DFT results

| crystal | space group | system | measured | method | remark | result |
|---|---|---|---|---|---|---|
| WMoO6 | Amm2 | -1.5% uniaxial strain along [010] | - | PBE | - | frequency of the lowest Γ-point optical mode (negative values denote imaginary frequencies) 15.87 cm⁻¹; one-third of the trace of the high-frequency dielectric tensor 5.805; directionally averaged long-wavelength refractive index 2.409 |
| La4N2Te3 | Pnnm | - | - | MACE-MPA-0+D3(BJ) (machine-learned potential) | - | formation energy -1.62 eV atom⁻¹ |
| intermetallic W5Co | Cmmm | - | - | PBE | - | total magnetic moment per atom 0.28 μ_B/atom |
| intermetallic NbWAl | P-6m2 | - | - | PBEsol | - | D_calc 10.24 g/cm3; mean nearest-neighbour distance 2.667 Å; cell length a 4.596 Å; c 2.692 Å; ⟨d⟩ from the Nb site to its 11 NNs 2.836 Å |
| TaSbO5 | Cmmm | - | - | PBEsol | - | m_e* 0.34 m_e |
| GaSbSe2Te | - | two-dimensional (2D) nanosheet, biaxially strained in plane by +4.5% | - | HSE06@PBE | - | theoretical minimum direct band gap 1.012 eV |
| NiAs-type manganese selenide | P63/mmc | -2% isotropic strain within the (0001) plane | unstrained MnSe (P63mc): volume 24.70 Å³/atom (diffraction) | PBEsol | - | atomic volume 17.2 Å³ per atom |
| famatinite-type Cu3AsSe4 | - | - | - | PBE | - | DOS within ~0.2 eV of E_F 0.387 states/eV per atom |
| platinum mercury selenide Pt2HgSe3 | P-3m1 | - | - | r2SCAN | - | DOS within ~0.4 eV of E_F 0.149 states/eV per atom |
| CoF2 | P42/mnm | -1.5% biaxial strain in the (001) plane | - | PBE+U | - | total magnetic moment per atom 0.00 μ_B/atom |
| intermetallic CoCu | Pm-3m | - | - | PBEsol | without LO-TO splitting | highest Γ-point phonon frequency 281 cm⁻¹ |
| bismuth iron aluminum oxide Bi2FeAlO6 | R3 | ε_biax = +3% in the (0001) plane, all other strains zero | - | vdW-DF-cx | not the ground state | m_e* 3.60 m_e |
| cadmium tin oxide CdSnO2 | P4/nmm | 0.5 GPa | - | r²SCAN+D3(BJ) | - | m_e* 0.47 m_e |
| intermetallic Co4Al3Fe | P4/mmm | - | - | MACE-MPA-0 (machine-learned potential) | - | arithmetic mean of the Voigt and Reuss shear moduli 107.1 GPa; Hill Young's modulus E_H 268.2 GPa; C11 278.8 GPa; C12 132.8 GPa; C13 128.4 GPa; C33 289.2 GPa |
| Hf2ZrSiO8 | Cm | - | - | PET-OMAD-S (machine-learned potential) | - | atomic volume 12.3 Å³ per atom |
| Ni3Al4 | C2/m | +1% uniaxial strain along [001] | - | LDA | - | theoretical energy gap 0.00 eV |
| tin indium telluride SnIn2Te4 | - | two-dimensional (2D) nanosheet | - | PBE | - | formation energy -0.26 eV atom⁻¹ |
| copper(II) selenide | Fm-3m | - | - | PET-OMAD-S (machine-learned potential) | - | arithmetic mean of the Voigt and Reuss shear moduli 23.36 GPa; Hill Young's modulus E_H 65.42 GPa; C11 195.2 GPa; C12 66.49 GPa; C44 9.93 GPa; polycrystalline Poisson's ratio ν (Hill average) 0.400 |
| Na3CaYSe4 | P-43m | - | - | r2SCAN | - | formation energy -1.50 eV atom⁻¹ |
| MnFe2Co2Ni7 | P-4m2 | - | - | MEAM (force field) | - | atomic volume 11.3 Å³ per atom |
| HSnPO3 | - | sheet, +0.75% uniaxial strain in its plane, at right angles to a shortest lattice vector | - | r2SCAN | - | reciprocal of the direction-averaged inverse hole effective mass 1.833 m_e; strain energy E_s -0.095 meV/atom; uniaxial stress (tension positive) 0.067 N/m |
| Ge3Si5 | Cm | - | - | HSE06@PBE | - | theoretical minimum direct band gap 1.418 eV |
| anatase (titanium dioxide) | - | ε_[110] = -2%, uniaxial | - | PBEsol | - | strain energy E_s 2.427 meV/atom; uniaxial stress σ (positive in tension) -3.332 GPa |
| lithium neodymium silver antimonide LiNd2AgSb4 | P-4m2 | - | - | PET-OMat-S (machine-learned potential) | - | C44 31.84 GPa |